Crystal  Symmetry  Case  Theory  Remark  Result  expt.
Li4Ni3WO8  R-3m  -  PBE+U  -  volume 9.4 Å3/atom  -
Ru3Mn  P4/mmm  -  PW91  doubtful  average DOS within approximately ±0.2 eV of the Fermi level 1.289 states/eV per atom; mean carrier speed at the Fermi energy 4.337 10⁵ m/s  -
PtKS6I  P-31c  -  PET-OMat-S (machine-learned potential)  -  ΔH_f 0.08 eV/atom  -
GaInBSb3  Imm2  -  PET-MAD-S 1.6 (machine-learned potential)  without LO-TO splitting  highest-frequency Γ mode without LO–TO splitting 495 cm⁻¹  -
BiTiSr2O6  P4/mmm  -  SevenNet-0 (machine-learned potential)  -  C44 54.00 GPa; VRH Poisson's ratio 0.264; longitudinal acoustic velocity (polycrystalline average) 5.995 km s⁻¹; v_t (polycrystal) 3.395 km s⁻¹; Θ_D (elastic) 461.2 K  -
AlInYN3  P21  strained +1.2% in shear between [100] and [010]  PBEsol  doubtful  hole effective mass (harmonic mean over directions) 1.881 m_e  -
Cd6S5Se  P3m1  -  PW91  -  ΔH_f -0.72 eV/atom  -
Co9Mg5P7  P-6  [0001] axis strained uniaxially by +1%  PBE  -  volume 12.8 Å3/atom  -
Zr4S5Se3  Pm  in the unit cell of Pt4S5Se3  PBE+D3(BJ)  -  calculated bandgap 0.00 eV  -
ZrCa2GeO6  Amm2  -  PBEsol  without LO-TO splitting  highest-frequency Γ mode without LO–TO splitting 813 cm⁻¹  -
NbBiSr2O6  P4/mmm  in the unit cell of Sr2InNbO6  LDA  -  average DOS within approximately ±0.2 eV of the Fermi level 0.216 states/eV per atom  -
Zn2SnMgO4  P-42m  at p = 12 GPa  MACE-MPA-0+D3(BJ) (machine-learned potential)  -  lowest Γ-point phonon frequency excluding acoustic modes (imaginary reported as negative) 39.10 cm⁻¹  -
ZrHf4Se10  P-3m1  -  rev-vdW-DF2  -  calculated direct band gap 1.069 eV  -
zincblende CdS  F-43m  -  PBEsol  -  bulk modulus K 61 GPa  CdS (P63mc): bulk modulus 62 GPa
NbRuSr2O6  P4/mmm  (001) biaxial strain, ε = +1%  PBE  -  magnetic moment 0.12 μ_B/atom  -
AlGa3O6  Cm  [001] axis strained uniaxially by -1.5%  PBEsol  -  calculated bandgap 2.31 eV  Al0.5Ga1.5O3 (alloy, monoclinic beta, C2/m): band gap 5.15 eV (film, XPS energy loss onset)
GaIn3Te4  P3m1  (0001) biaxial strain, ε = -2%  TASK  -  effective mass of electrons 0.44 m_e  -
Ga2TeS  R-3m  -  PBEsol  -  average DOS within approximately ±0.2 eV of the Fermi level 0.409 states/eV per atom; mean carrier speed at the Fermi energy 8.671 10⁵ m/s  -
InGaAsSb  P3m1  -  PBE  -  Voigt–Reuss–Hill shear modulus 26.09 GPa; aggregate Young's modulus Y (VRH) 65.90 GPa; C11 84.60 GPa; C12 32.13 GPa; C13 20.78 GPa; C33 100.3 GPa  -
Nb2CaSrO6  P4/mmm  -  LDA+U  -  volume 12.5 Å3/atom  -
Pt2ZnSn  F-43m  at 12 GPa  rev-vdW-DF2  without LO-TO splitting  highest-frequency Γ mode without LO–TO splitting 172 cm⁻¹  -
PbK4P2  R-3m  -  PBEsol  -  ΔH_f -0.10 eV/atom  -
GaIn2As3  Imm2  -  PBEsol  without LO-TO splitting  highest-frequency Γ mode without LO–TO splitting 248 cm⁻¹  -
WZ AlAs  -  [1-100] axis strained uniaxially by +0.75%  LDA  -  volume 22.6 Å3/atom  unstrained AlAs (F-43m): volume 22.67 Å³/atom (diffraction)